Calculations on tetragonal Sn<sub>2</sub>GeAs<sub>4</sub> (P-42<sub>1</sub>m) (no spin) with r²SCAN+rVV10 yield a cell volume per atom of 23.8 Å³/atom.
Calculations on TlFeO(CO3) (Pca21) with r²SCAN+U yield a cell volume per atom of 14.4 Å³/atom.
As measured, SrC2 (I4/mmm) has a volume of 19.09 Å³/atom (diffraction). Calculations on triclinic strontium carbide (P-1) with r2SCAN yield a cell volume per atom of 17.0 Å³/atom.
Calculations on CaIr2O5 (P-1) with r2SCAN yield a cell volume per atom of 13.2 Å³/atom.
With r2SCAN, we obtain for orthorhombic IrSr<sub>2</sub>SiSe<sub>6</sub> (Cmmm) a cell volume per atom of 23.6 Å³/atom.
Calculations on triclinic In<sub>2</sub>Hf<sub>2</sub>Se<sub>12</sub>P<sub>2</sub> (P-1) with r²SCAN+rVV10 yield a cell volume per atom of 25.2 Å³/atom.
With r2SCAN, we obtain for orthorhombic InLu<sub>3</sub>C (Cmcm) a cell volume per atom of 21.9 Å³/atom.
Measurements on Ba3Nb2O8 (R-3m) find a volume of 17.29 Å³/atom (diffraction). Calculations on Ba3Nb2O8 (C2/m) with r2SCAN yield a cell volume per atom of 17.4 Å³/atom.
Calculations on hexagonal Ta<sub>2</sub>Te<sub>5</sub> (P6<sub>3</sub>/mmc) with r²SCAN+rVV10 yield a cell volume per atom of 28.8 Å³/atom.
Calculations on trigonal Si<sub>3</sub>BN<sub>5</sub> (P-3) with r2SCAN yield a cell volume per atom of 10.3 Å³/atom.
With r2SCAN, we obtain for tetragonal ScLaSr<sub>2</sub>O<sub>5</sub> (P-42<sub>1</sub>m) a cell volume per atom of 15.4 Å³/atom.
With r²SCANh, we obtain for ZnHfWO6 (R3) a cell volume per atom of 12.2 Å³/atom.
Calculations on Mo2O5 (P4/n) with r²SCAN+U yield a cell volume per atom of 13.7 Å³/atom.
Experiment gives LaTiO3 (Pnma) a volume of 12.52 Å³/atom (diffraction). Calculations on GdFeO3-type lanthanum titanium trioxide with r2SCAN yield a cell volume per atom of 12.4 Å³/atom.
With r2SCAN, we obtain for monoclinic PtBa<sub>2</sub>SiO<sub>6</sub> (P2<sub>1</sub>) a cell volume per atom of 17.5 Å³/atom.
With r²SCAN+rVV10, we obtain for monoclinic NbSc<sub>2</sub>LaS<sub>6</sub> (P2<sub>1</sub>/c) a cell volume per atom of 21.2 Å³/atom.